DFT results

3C-silicon carbide was studied in SevenNet-l3i5 (machine-learned potential), where its volume equals 10.5 Å³ per atom. When it is measured, the volume is 10.35 Å³/atom (diffraction). anti-Ruddlesden-Popper Ca4P2O was studied in MACE-MPA-0 (machine-learned potential), where its volume equals 22.2 Å³ per atom. zinc-blende mercury telluride was studied in PBEsol+D3(BJ), where its volume equals 33.2 Å³ per atom. Measurements on it find a volume of 33.85 Å³/atom (diffraction). L10 FePt [P4/mmm] was studied in PET-OMat-S (machine-learned potential), where its volume equals 13.0 Å³ per atom. Experiment gives it a volume of 13.80 Å³/atom (diffraction). Si7Ge [R3] was studied in Tersoff (force field), where its volume equals 18.6 Å³ per atom. Within DFT (PBE), In8P6AsSb [#8] is found to have a volume of 28.0 Å³ per atom. Within DFT (PBE), AgTlTe [Pnma] is found to have a volume of 28.8 Å³ per atom. As measured, it has a volume of 27.44 Å³/atom (diffraction). Within DFT (r2SCAN), ordered In0.5Al1.5O3 [#8] is found to have a volume of 10.5 Å³ per atom. Within CHGNet 0.3.0+D3(BJ) (machine-learned potential), hexagonal La2O3 [P-3m1] is found to have a volume of 16.3 Å³ per atom. Experimentally, La2O3 (Ia-3) has a volume of 18.62 Å³/atom (diffraction). AlGaB2P4 [P-42m] was studied in PET-OMAD-S+D3(BJ) (machine-learned potential), where its volume equals 15.2 Å³ per atom. Within PBE+D3(BJ), the zirconium molybdenum sulfide ZrMoS4 [#8] is found to have a volume of 18.8 Å³ per atom. Al2Ga2SbAs3 [#35] was studied in PET-OMat-S (machine-learned potential), where its volume equals 25.2 Å³ per atom. intermetallic Al2NiAg [#10] was studied in SevenNet-0 (machine-learned potential), where its volume equals 14.9 Å³ per atom. Within DFT (LDA), theta-tantalum nitride is found to have a volume of 10.4 Å³ per atom. Experiment gives it a volume of 10.78 Å³/atom (diffraction). Within MACE-MPA-0+D3(BJ) (machine-learned potential), Mg2CdZnO4 [R3m] is found to have a volume of 10.4 Å³ per atom. Within DFT (PBEsol), α-lead fluoride [#62] is found to have a volume of 15.7 Å³ per atom. Measurements on it find a volume of 16.01 Å³/atom (diffraction). Within PET-OMat-S (machine-learned potential), In2Ga3P2As3 [#8] is found to have a volume of 24.7 Å³ per atom. the titanium aluminum gallium oxide Ti2AlGaO6 [#146] was studied in DFT (PBEsol), where its volume equals 9.8 Å³ per atom. Within optB86b-vdW, intermetallic K2Hg7 [#164] is found to have a volume of 29.3 Å³ per atom. hcp zinc was studied in DFT (LDA), where its volume equals 13.9 Å³ per atom. Experimentally, it has a volume of 15.21 Å³/atom (diffraction). NbVO5 [Pmn21] was studied in SevenNet-l3i5 (machine-learned potential), where its volume equals 13.8 Å³ per atom. Within EAM (force field), intermetallic PtAu [#123] is found to have a volume of 17.0 Å³ per atom. Within optB88-vdW, 1T-platinum diselenide [#164] is found to have a volume of 21.7 Å³ per atom. Experiment gives it a volume of 20.18 Å³/atom (diffraction). ordered Sn0.25Ge0.75 [#115] was studied in DFT (r2SCAN), where its volume equals 25.8 Å³ per atom. half-Heusler TaFeSb was studied in MACE-MPA-0 (machine-learned potential), where its volume equals 17.2 Å³ per atom. SnPbSi4C5Ge [#8] was studied in PET-OMAD-S (machine-learned potential), where its volume equals 13.8 Å³ per atom. Within r²SCAN+D3(BJ), the potassium yttrium sulfide KYS2 [#166] is found to have a volume of 25.4 Å³ per atom. In experiments on it, the volume is 25.54 Å³/atom (293 K, diffraction). gallium arsenide was studied in DFT (LDA), where its volume equals 22.2 Å³ per atom. In experiments on GaAs (F-43m), the volume is 22.59 Å³/atom (diffraction). famatinite-type Cu3SbSe4 was studied in DFT (r2SCAN), where its volume equals 22.6 Å³ per atom. As measured, Cu3SbSe4 (I-42m) has a volume of 22.59 Å³/atom (diffraction). Ni2GeSi [Pmn21] was studied in DFT (PBE), where its volume equals 13.0 Å³ per atom. Within Tersoff (force field), α-quartz SiO2 [P3221] is found to have a volume of 13.7 Å³ per atom. Experimentally, SiO2 (P3221) has a volume of 12.58 Å³/atom (298 K, diffraction). ordered Sn0.625Si0.375 [#215] was studied in DFT (r2SCAN), where its volume equals 29.1 Å³ per atom.